First-principles data

Task: estimate the r²SCAN result for the (110) surface plane of Ta₅Fe intermetallic (P4/mmm) (9.0 Å thin film) (remark: doubtful: it includes the strain energy of another functional's geometry).
Answer: surface energy 2.61 J/m2

Task: estimate the optB88-vdW result for Sb substituting for Nb in cubic perovskite BaNbO3 (Pm-3m) (1 in 8) (remark: doubtful: the k-mesh, or the interpolation on it, may be too coarse).
Answer: density of states within about 0.4 eV of the Fermi level 0.323 states/eV per atom

Q: What does r²SCAN give for tungsten titanium oxide (WTiO₄) (Pmc2₁)?
A: The density of states within about 0.4 eV of the Fermi level is 0.446 states/eV per atom.

Task: estimate the BEEF-vdW result for the (101̄1) surface plane of Fe₇Pt₆ intermetallic (R3̄m) (12.2 Å thin film) (remark: doubtful: it includes the strain energy of another functional's geometry).
Answer: surface energy 1.81 J/m2

Task: estimate the PBEsol result for the (001) surface plane of potassium gallium hydride (KGaH₂) (Cmcm) (9.0 Å thin film).
Answer: ionization potential 2.97 eV

Q: What does LDA give for Co₃Ni₅ intermetallic (Pmm2)?
A: The density of states within about 0.4 eV of the Fermi level is 1.291 states/eV per atom, the spin polarisation near the Fermi level is -61.82 % and the largest spin moment on one atom is 1.638 μB.

Task: estimate the optB88-vdW result for the (110) surface of Nb3W2Mo (P4mm) (9.0 Å film) (remark: doubtful: it includes the strain energy of another functional's geometry).
Answer: surface energy 2.84 J/m2

Task: estimate the BLYP result for V_Tl[0] in osmium thallium chloride (OsTlCl₆) (R3̄m) (32 atoms per supercell) (remark: doubtful).
Answer: net spin moment of the cell 0.001 μB and largest spin moment on one atom 1.569 μB

Q: What does HSE06 give for lead cadmium selenide (PbCd₂Se₃) (C2/c)?
A: The shortest distance between two atoms is 2.761 Å.

Q: What does r²SCAN give for Fe_Hg in wurtz-stannite Cu₂HgSiS₄ (1 out of 4)?
A: The net spin moment of the cell is 4 μB and the largest spin moment on one atom is 3.344 μB.

Q: What does HSE06 give for ordered Mo₀.₇₅W₀.₂₅Rh₂ (Cm) (remark: doubtful: it includes the strain energy of another functional's geometry)?
A: The energy of mixing from MoRh2 and WRh2 in the Cmcm structure is -0.412 meV/atom.

Q: What does r²SCAN give for niobium digermanide (NbGe₂) (P6₄22)?
A: The formation energy is -0.33 eV/atom.
Experiment gives NbGe2 (P6422) a formation enthalpy of -20.8 kcal/mol (298 K).

Task: estimate the HSE06+D3 result for a sheet of CaOBr (C2/m) (1 layer) (remark: doubtful).
Answer: electron effective mass 0.83 m_e

Task: estimate the r2SCAN+SOC result for the (110) surface of Ag2ZnSiS4 (Pmn21) (10.0 Å film).
Answer: calculated smallest direct gap 2.375 eV
Experiment gives bulk Ag2ZnSiS4 (Pc) an optical gap of 3.28 eV (at an unstated temperature, by diffuse reflectance spectroscopy).

Q: What does r2SCAN+D3(BJ)+SOC give for the (110) surface plane of MgTiIrGa intermetallic (F4̄3m) (6.6 Å thin film) (remark: doubtful: it includes the strain energy of another functional's geometry)?
A: The surface energy is 2.11 J/m2.

Q: What does HSE06 give for C substituting for S (next to 2 Cu and 2 Ge) in Cu2GeS3 (Imm2) (1 in 15)?
A: The density of states within about 0.4 eV of the Fermi level is 0.203 states/eV per atom.

Task: estimate the PBEsol result for Alᵢ[0] in CaPd₄Al₆ intermetallic (P6̄m2) (33 atoms per supercell).
Answer: density of states within about 0.4 eV of the Fermi level 0.328 states/eV per atom

Task: estimate the r²SCAN result for the ordered TiTa₀.₅Nb₀.₅N₂ (100) surface (I4/mmm) (10.8 Å thin film).
Answer: density of states within about 0.2 eV of the Fermi level 0.424 states/eV per atom

Task: estimate the vdW-DF-cx result for H_O (site 1 of 4) in Zn₂Si₃O₈ (C2/m) (1 out of 24) (remark: doubtful: it includes the strain energy of another functional's geometry).
Answer: substitution energy 6.19 eV

Task: estimate the MACE-MPA-0 (machine-learned potential) result for ordered FeIrMnAl₀.₇₅Ga₀.₂₅ (P4̄3m).
Answer: shear modulus (Hill average) 56.68 GPa, Young's modulus (Hill average) 153.2 GPa, highest zone-centre vibration of the computed cell 335.6 cm⁻¹, energy of mixing from FeIrMnGa and FeIrMnAl in the F-43m structure 1.233 meV/atom and Poisson's ratio (Hill average) 0.351

Task: estimate the HSE06 result for Sr2CaV2O8 (Cm) (remark: doubtful: two programs disagree under PBEsol).
Answer: hole mass (harmonic mean over directions) 2.458 m_e

Task: estimate the r2SCAN+SOC result for ZrCu₂Zn₁₀ intermetallic (P1̄).
Answer: density of states within about 0.4 eV of the Fermi level 0.267 states/eV per atom

Q: What does HSE06 give for Zn_As in Cu₃AsS₄ (P4̄3m) (1 out of 8)?
A: The substitution energy is 0.39 eV.

Task: estimate the LAK result for Cu_Cr in Cr₂Ir intermetallic (Fd3̄m) (1 out of 16).
Answer: density of states within about 0.4 eV of the Fermi level 0.731 states/eV per atom

Task: estimate the r2SCAN+D3(BJ)-ATM result for the (112̄0) surface plane of lanthanum ruthenium aluminum oxide (La₂RuAlO₆) (R3̄) (11.1 Å thin film).
Answer: electron affinity 3.98 eV

Q: What does r²SCAN give for the (110) surface plane of manganese ruthenium arsenide (MnRu₂As) (Fm3̄m) (8.4 Å thin film)?
A: The surface energy is 1.49 J/m2.

Q: What does PBEsol give for V_Zn[0] (5-fold site) in La₂Pt₄Zn₃Al intermetallic (P4̄m2) (30-atom cell, chemical potentials of the pure elements)?
A: The formation energy is 1.22 eV.

Q: What does HSE12 give for the (010) surface of Sc3MoN4 (P2/c) (12.4 Å film)?
A: The calculated band gap is 0.46 eV.

Task: estimate the PBEsol result for the Hf₂ZrIrAu₂Al₃ (010) surface (Amm2) (5.8 Å thin film).
Answer: surface energy 2.13 J/m2

Q: What does GAM give for a (0001)-oriented film of V₃Ru₂Fe₂ intermetallic (thickness t ≈ 12 Å (ordered-cell indices), Cu substitution at the outermost Fe sites) (remark: doubtful)?
A: The work function is 4.14 eV.

Q: What does HISS give for the (101̄1) surface plane of Ag₇Cu₂ intermetallic (P3̄m1) (9.7 Å thin film) (remark: doubtful: it includes the strain energy of another functional's geometry)?
A: The surface energy is 0.97 J/m2.

Task: estimate the MACE-MPA-0 (machine-learned potential) result for Pdᵢ[0] in CaSc₂Pd₂ intermetallic (P4/mbm) (30-atom cell, chemical potentials of the pure elements).
Answer: formation energy -0.88 eV